formula & symmetry & method & remark & volume [Å3/atom] & lab value \\
\hline
Ta3NbO10 & Amm2 & WC & - & 17.2 & - \\
tetragonal BaPbTi$_2$O$_6$ & I4mm, no. 107 & GGA-PBE & - & 14.2 & - \\
tetragonal PbSbO$_2$Br & I4mm, no. 107 & MACE-MPA-0 (machine-learned potential) & - & 20.7 & - \\
Zr4C3N & Pm-3m & PET-OMAD-S (machine-learned potential) & - & 12.5 & - \\
NiPt3Pd2Au2 & Fmm2 & GGA-PBE & - & 15.7 & - \\
NaAgPdH4 & I-4m2 & GGA-PBE & - & 11.7 & - \\
InGaNAs & R3m & PET-MAD-S 1.6 (machine-learned potential) & - & 19.0 & - \\
hexagonal ZnTe & P6$_3$mc, no. 186 & GGA-PBE & - & 29.3 & volume = 27.59 Å³/atom (diffraction) \\
B2 CoFe & Pm-3m & GGA-PBEsol & - & 11.0 & volume = 11.66 Å³/atom (diffraction) \\
orthorhombic PdNiSi$_2$ & Pmn2$_1$, no. 31 & GGA-PBE & - & 13.7 & - \\
Pb3ZrSn2O9 & Amm2 & LDA & - & 13.6 & - \\
cubic Ni$_2$MnIn & Fm$\bar{3}$m, no. 225 & GGA-PBE & - & 13.8 & volume = 13.96 Å³/atom (diffraction) \\
rhombohedral GeC & R$\bar{3}$m, no. 166 & r²SCAN & - & 12.3 & - \\
cubic ordered GaAs$_{0.25}$P$_{0.75}$ & P$\bar{4}$3m, no. 215 & GGA-PBEsol & - & 20.7 & - \\
monoclinic CaMn$_5$S$_6$ & C2/m, no. 12 & GGA-PBE & not the ground state & 18.1 & - \\
Ti5Co & R-3m & MEAM (force field) & doubtful: it relaxed to a cell whose proportions differ from the given one's by over 8% & 16.1 & - \\
tetragonal ZnSnSb$_2$ & I$\bar{4}$2d, no. 122 & r²SCAN & - & 31.6 & - \\
orthorhombic Sc$_2$InN$_3$ & Pmmm, no. 47 & MACE-MPA-0 (machine-learned potential) & - & 12.0 & - \\
tetragonal Be$_6$MnFeCo$_2$Zn$_6$ & I$\bar{4}$2m, no. 121 & SevenNet-l3i5 (machine-learned potential) & - & 11.1 & - \\
tetragonal ordered Si$_{1.5}$Ge$_{0.5}$C & I$\bar{4}$m2, no. 119 & SevenNet-l3i5 (machine-learned potential) & doubtful: it relaxed to a cell whose proportions differ from the given one's by over 8% & 13.6 & - \\
Bi3SbTe6 & Cm & PET-OMAD-S+D3(BJ) (machine-learned potential) & - & 31.1 & - \\
fluorite-type CoSi2 & Fm-3m & PET-MAD-S 1.6 (machine-learned potential) & - & 12.5 & volume = 12.87 Å³/atom (diffraction) \\
monoclinic ordered GaP$_{0.8}$As$_{0.2}$ & Cm, no. 8 & MACE-MPA-0+D3(BJ) (machine-learned potential) & - & 20.7 & - \\
trigonal ordered AlAs$_{0.5}$Sb$_{0.5}$ & P3m1, no. 156 & SCAN & - & 26.0 & - \\
tetragonal Zn$_2$CdHgSe$_4$ & P$\bar{4}$2m, no. 111 & GGA-PBEsol & - & 25.1 & - \\
orthorhombic ordered Hf$_{0.5}$Ti$_{0.5}$Si & Pmn2$_1$, no. 31 & GGA-PBE & - & 16.0 & - \\
monoclinic ordered In$_{0.75}$Ga$_{0.25}$N & Pm, no. 6 & GGA-PBE & - & 14.9 & - \\
monoclinic Al$_2$In$_2$PAs$_3$ & Pm, no. 6 & MACE-MPA-0 (machine-learned potential) & - & 25.6 & - \\
SrSnPb2 & P4/mmm & WC & - & 30.0 & - \\
orthorhombic MoB$_4$ & Immm, no. 71 & SevenNet-0 (machine-learned potential) & - & 8.7 & - \\
rhombohedral In$_2$Ga$_2$SbP$_3$ & R3m, no. 160 & SevenNet-l3i5 (machine-learned potential) & - & 25.7 & - \\
orthorhombic WSnTe$_4$ & Imma, no. 74 & PET-OMAD-S (machine-learned potential) & - & 31.3 & - \\